DFT (LDA) run on Be6S5O (P31m), +1.6% biaxial strain in the (0001) plane finished: computed Eg = 3.72 eV
r2SCAN+SOC run on TaHfMo2P4 (Amm2), on the lattice of TaNbMo2P4 finished: average DOS within approximately ±0.2 eV of the Fermi level = 0.281 states/eV per atom
DFT-PBEsol run on PdAu2Zn2 (R-3m), at 6 GPa finished: atomic volume = 14.6 Å^3/atom
DFT-PBEsol run on Mg2HgZnSe4 (Pmm2) finished: atomic volume = 25.8 Å^3/atom
PET-MAD-S 1.6 (machine-learned potential) run on FrLaO2 (P63/mmc) finished: lowest Γ-point phonon frequency excluding acoustic modes (imaginary reported as negative) = 33.20 cm-1
PET-OMat-S (machine-learned potential) run on Li2CrInO4 (C2/m) finished: max. Γ phonon freq. (computed cell) = 605.7 cm-1
DFT-PBEsol run on Sc6Ga2O (Fm-3m) finished: resistivity ρ at 300 K = 58.6 μΩ·cm
r2SCAN+D3(BJ) run on TiSnTaSe6 (P3m1), -2% biaxial strain in the (10-10) plane finished: atomic volume = 22.6 Å^3/atom
PET-MAD-S 1.6 (machine-learned potential) run on wurtzite InP (P63mc), +1.5% uniaxial strain along [1-100], other dimensions held (remark: without LO-TO splitting) finished: highest-frequency Γ mode without LO–TO splitting = 315 cm-1 [measured: unstrained InP (zinc blende (B3), F-43m): highest zone-centre phonon 306.9 cm⁻¹ (confocal micro-Raman)]
DFT-PBEsol run on Y2CoGa3 (Cm) finished: vL (polycrystal) = 4.778 km/s, S-wave velocity of the polycrystalline material = 2.606 km/s, Debye temperature from elastic constants = 327.3 K
DFT-r2SCAN run on Cu2CdGeSeTe3 (Cm) finished: atomic volume = 27.2 Å^3/atom
evGW0@r2SCAN run on ordered Sn0.125Si0.875 (Cm), +1.6% biaxial strain in the (001) plane, other dimensions held finished: computed Eg = 0.90 eV
DFT-HSE06 run on ZnLaScCd (F-43m) (remark: without LO-TO splitting) finished: highest-frequency Γ mode without LO–TO splitting = 153 cm-1
rVV10 run on Sc2PN (P4/mmm), at 3 GPa (remark: without LO-TO splitting) finished: highest-frequency Γ mode without LO–TO splitting = 449 cm-1
DFT-PBEsol run on BaSrBiSbO6 (R3) finished: E_form = -2.10 eV/atom
PET-OMAD-S (machine-learned potential) run on BaPd2Au (R-3m) finished: compression modulus = 55 GPa